Computed values

CuAu-type copper indium sulfide by DFT-PBEsol (remark: without LO-TO splitting) → ω_max(Γ) 304 cm⁻¹; vs measured: CuInS2 (I-42d): highest zone-centre phonon 328 cm⁻¹ (infrared spectroscopy)
Rb2AuCuSe2 (space group C2/m), on the lattice of Rb2AuCuTe2 by PET-OMAD-S (machine-learned potential) (remark: without LO-TO splitting) → ω_max(Γ) 297 cm⁻¹
tetragonal W3Fe5 (space group P4/mmm) by DFT-r2SCAN (remark: without LO-TO splitting) → ω_max(Γ) 311 cm⁻¹
stannite copper zinc silicon sulfide by DFT-r2SCAN (remark: without LO-TO splitting) → ω_max(Γ) 501 cm⁻¹
monoclinic AlBiO3 (space group C2/m), ε_biax = +2% in the (001) plane, all other strains zero by DFT-PBEsol (remark: without LO-TO splitting) → ω_max(Γ) 620 cm⁻¹
monoclinic BiSbSeTe2 (space group P2/m), uniaxial [010] strain of +1.5%, laterally clamped by PET-OMAD-S+D3(BJ) (machine-learned potential) (remark: without LO-TO splitting) → ω_max(Γ) 161 cm⁻¹
TiW2Sb (space group P42/mmc) by DFT-PBEsol (remark: without LO-TO splitting) → ω_max(Γ) 346 cm⁻¹
monoclinic TeSe3O12 (space group P2), sheared by +1.5% between the [001] and [010] axes by DFT-r2SCAN (remark: without LO-TO splitting) → ω_max(Γ) 780 cm⁻¹